trigonal Hg₂Zn₂TeSSe₂ (P3m1), 3 + 3 superlattice; Stillinger-Weber (force field); mean atomic volume: 25.8 A^3/atom
GeBi₂Te₄, 2D sheet; rev-vdW-DF2; calculated minimum direct band gap: 1.151 eV
monoclinic Pb₄S₂SeTe (Pm); HSE06; calculated band gap: 0.52 eV
orthorhombic ZnCdSeTe (Pmm2), 1 + 1 superlattice; PBE+D3(BJ); electron effective mass: 0.06 m_e
BiSbSeTe₂, 2D sheet; LDA (remark: doubtful); VBM depth below vacuum: 5.76 eV
GaSe (gallium monoselenide), 2D sheet; MACE-MPA-0 (machine-learned potential) (remark: doubtful: it includes the strain energy of another functional's geometry); formation energy: -0.61 eV atom⁻¹
trigonal HfGeSi₄C₆ (P3m1), 1 + 1 superlattice; GFN1-xTB (tight binding); highest phonon frequency at q = 0 for the cell used in the calculation: 857.5 cm^-1
trigonal ScInN₂ (P3m1), 1 + 1 superlattice; PET-OMAD-S (machine-learned potential); formation energy: -0.89 eV atom⁻¹
tetragonal TiSe₂ (titanium(IV) selenide) (I-42d); GGA-PBEsol; crystal density: 4.229 g/cc; mean nearest-neighbour (NN) spacing: 2.390 Å; lattice parameter a: 5.582 Å; c-axis length: 10.38 Å; average bond length from Ti to its 4 closest atoms: 2.390 Å [experiment: TiSe2 (hexagonal, P-3m1): density = 5.26 g/cm³]
tetragonal Cs₂Sn₂IBrCl₄ (P4/mmm), 1 + 1 superlattice; GGA-PBE; electron effective mass: 0.12 m_e
L12 NbCo₃; GGA-PBEsol; lattice parameter a: 3.585 Å; crystal density: 9.719 g/cc; mean nearest-neighbour (NN) spacing: 2.535 Å; average bond length from Nb to its 12 closest atoms: 2.535 Å
TaS₂ (tantalum disulphide), 2D sheet; LDA; average DOS within approximately ±0.2 eV of the Fermi level: 0.736 states/eV per atom
Bi2Se3, sheet; HSE06; CBM depth below vacuum: 4.87 eV
CdI₂ (cadmium diiodide), 2D sheet, two layers, turned 180°, I over a deeper I; GGA-PBE; VBM depth below vacuum: 6.24 eV
tetragonal SrSe₂ (I4/mmm); optB88-vdW; hole eff. mass (directional harmonic avg.): 0.676 m_e
orthorhombic Al₂AsP (Pmmn), 2 + 2 superlattice; SCAN; average DOS within approximately ±0.4 eV of the Fermi level: 0.280 states/eV per atom
Co2NiCu (P2/m); GGA-PBEsol; total magnetic moment per atom: 0.92 Bohr magnetons per atom
tetragonal HfBiZn (P4/mmm), 1 + 1 superlattice; r²SCAN; crystal density: 10.98 g/cc; mean nearest-neighbour (NN) spacing: 3.048 Å; lattice parameter a: 3.255 Å; c-axis length: 12.93 Å; average bond length from Bi to its 4 closest atoms: 3.214 Å; average bond length from Hf to its 4 closest atoms: 2.868 Å
hexagonal GaInO₃; GGA-PBEsol; crystal density: 6.671 g/cc; mean nearest-neighbour (NN) spacing: 1.992 Å; lattice parameter a: 3.329 Å; c-axis length: 12.06 Å; average bond length from Ga to its 5 closest atoms: 1.938 Å [experiment: a = 3.31, c = 12.039 Å (diffraction)]
monoclinic HfTiSiGe (Pm); PET-OMAD-S (machine-learned potential); mean atomic volume: 16.2 A^3/atom
monoclinic Cd₃ZnS₂TeSe (Pm), 2 + 2 superlattice; GGA-PBE; mean atomic volume: 27.8 A^3/atom
tetragonal GaNiZn₂Sb₂ (P-4m2), 1 + 1 superlattice; MACE-MPA-0 (machine-learned potential); mean atomic volume: 20.2 A^3/atom
orthorhombic PdRuFe₄ (Cmmm), 1 + 1 superlattice; revTPSS (remark: doubtful: it includes the strain energy of another functional's geometry); formation energy: 0.13 eV atom⁻¹
In2SeS, sheet, two layers, turned 180°, S over In; BLYP+D3(BJ) (remark: doubtful); CBM depth below vacuum: 4.41 eV